First-principles data

LuSiTi (P4/nmm, tetragonal) by PBE => volume 19.5 Å³/atom
As₂Br₉Rb₃ (P-3m1, trigonal) by r²SCAN+rVV10 => volume 32.2 Å³/atom
O₆RuSe₂ (P-1, triclinic) by r2SCAN => volume 14.4 Å³/atom
L12 TiCo3 (Pm-3m) by PBEsol => volume 11.0 Å³/atom; vs observed: volume 11.38 Å³/atom (diffraction)
Cl₂Pd₃S₄ (C2/m, monoclinic) by r²SCAN+rVV10 => volume 20.1 Å³/atom
KSe₆U₂ (Immm, orthorhombic) by r2SCAN => volume 27.8 Å³/atom; vs observed: volume 27.17 Å³/atom (153 K, diffraction)
La2MgRuO6 (R-3) by r2SCAN => volume 12.2 Å³/atom
Be₅Co (F-43m, cubic) by r2SCAN => volume 8.0 Å³/atom
CuGe₄P₃ (Pc, monoclinic) by r2SCAN => volume 20.0 Å³/atom
C15 CaNi₂ (Fd-3m, cubic) by r2SCAN => volume 15.0 Å³/atom
Cr₃O₄Ti (Cmmm, orthorhombic) by r²SCAN+U => volume 12.1 Å³/atom
MnOsAl (P-1) by r2SCAN => volume 13.6 Å³/atom
Gd₆O₇Se₂ (P-3m1, trigonal) by PBE => volume 16.9 Å³/atom
Ba3Mg2(CO3)4(C2O4) (P-1) by r2SCAN => volume 12.5 Å³/atom
bcc Ge by r2SCAN => volume 18.7 Å³/atom; vs observed: Ge (Fd-3m): volume 22.63 Å³/atom (diffraction)
matlockite (ClFPb) (P4/nmm, tetragonal) by r²SCANh => volume 20.4 Å³/atom; vs observed: volume 20.32 Å³/atom (diffraction)